Simulation summary

formula, symmetry, system, theory, remark, result, observed
ordered Ba2.5Sr0.5TaN3, Amm2, -, PET-MAD-S 1.6+D3(BJ) (machine-learned potential), -, volume 22.2 Å³/atom, -
Sn3Si6C, Imm2, "(100) surface, 7.8 Å film", DFT (LDA), -, density of electronic states g(E) within roughly 0.2 eV on either side of the Fermi level 0.197 states/eV per atom, -
Ag7In3(100) slab, C2/m, thickness t = 7.3 Å, BEEF-vdW, -, density of electronic states g(E) within roughly 0.2 eV on either side of the Fermi level 0.468 states/eV per atom, -
TaRh8, I4/mmm, "(110) surface, 11.4 Å film", WC, -, density of electronic states g(E) within roughly 0.2 eV on either side of the Fermi level 1.384 states/eV per atom, -
SnSi10C, Pm, "neutral C vacancy, 48-atom cell, from the pure elements", DFT-PBEsol, -, E_f -1.35 eV, -
CaAg2ZnF8, C2/m, -, DFT (r2SCAN), -, ΔHf -2.28 eV/atom, -
HfCoNiZn, F-43m, -, DFT-PBEsol, -, theoretical bandgap 0.00 eV, -
NbSn2S6, -, "neutral S on the Sn site (S_Sn) in a sheet, 27-atom simulation cell", DFT-PBEsol, doubtful, work function Φ 5.59 eV, -
CuGaSeTe, I212121, -, DFT-PBEsol, -, volume 24.2 Å³/atom, -
NbCrTe5, P21/m, -, PET-OMat-S (machine-learned potential), -, bulk elastic modulus 20 GPa, -
Y2Rh2Zn(100) slab, Immm, thickness t = 10.2 Å, optB88-vdW, -, work function Φ 3.05 eV, -
ordered In0.375Ga0.625N, Pm, "neutral N self-interstitial (N_i), 32-atom supercell, elemental reference states", DFT-PBEsol, -, E_f 3.60 eV, -
Sr3Ag8In3, C2/m, "neutral In-site vacancy (V_In) (next to 6 Ag and 2 In), 28-atom simulation cell", DFT (r2SCAN), -, mean outward NN displacement Δr around the defect -0.009 Å; maximum host-atom displacement 0.091 Å, -
Zr8Cu, I4/mmm, -, MEAM (force field), -, lowest optical phonon frequency at Γ (imaginary shown as negative) 87.97 cm-1, -
LaYO2Te, I4mm, "Sb at the Te position (Sb_Te), 1/5 substitution", hybrid DFT (HSE06), "doubtful: a hybrid seldom loses a moment, so this one has probably kept a false state from its start", theoretical largest Eg near the Fermi energy 1.699 eV; theoretical E_LUMO − E_HOMO 0.000 eV; cell spin magnetic moment 0.000 μB; maximum spin magnetic moment on a single atom 0.000 μB, -
La2Fe2Al2C(010) slab, C2/m, thickness t = 10.5 Å, DFT-PBEsol, -, density of electronic states g(E) within roughly 0.2 eV on either side of the Fermi level 0.867 states/eV per atom, -
NiMn2Te4, I41/amd, -, DFT-PBEsol, -, lattice constant a 7.594 Å; unit cell dimension c 10.72 Å, -
Hf2PdSi2(100) slab, Immm, thickness t = 7.6 Å, r2SCAN+SOC, -, density of electronic states g(E) within roughly 0.2 eV on either side of the Fermi level 0.756 states/eV per atom, -
ordered InP0.4As0.6(100) slab, I-4m2, thickness t = 4.2 Å, DFT (r2SCAN), -, electron affinity χ 3.48 eV, -
ScPt5Zn4, P4/mmm, "(101) surface, 11.4 Å film", SOGGA, doubtful: it includes the strain energy of another functional's geometry, surface energy γ 2.05 J/m², -
YScZn6, P4/mmm, "Au at the Zn position (Au_Zn) (next to 2 Sc, 2 Y and 10 Zn), 1/24 substitution", MS1, -, density of electronic states g(E) within roughly 0.4 eV on either side of the Fermi level 0.268 states/eV per atom, -
CsCOF3, P21/c, "neutral F-site vacancy (V_F) (2-fold site), 24-atom simulation cell", DFT (r2SCAN), -, cell spin magnetic moment 1 μB; maximum spin magnetic moment on a single atom 0.222 μB, -
scheelite-type BaMoO4, I41/a, -, mBJ, -, theoretical largest Eg near the Fermi energy 4.719 eV; theoretical E_LUMO − E_HOMO 4.719 eV, band gap = 4.43 eV (Urbach fit of absorption edge)
rhombohedral ScCuO2, -, -, BEEF-vdW, -, theoretical largest Eg near the Fermi energy 2.421 eV; theoretical E_LUMO − E_HOMO 2.421 eV, "optical gap = 3.88 eV (3-layer polytype, powder, UV-vis absorption spectra)"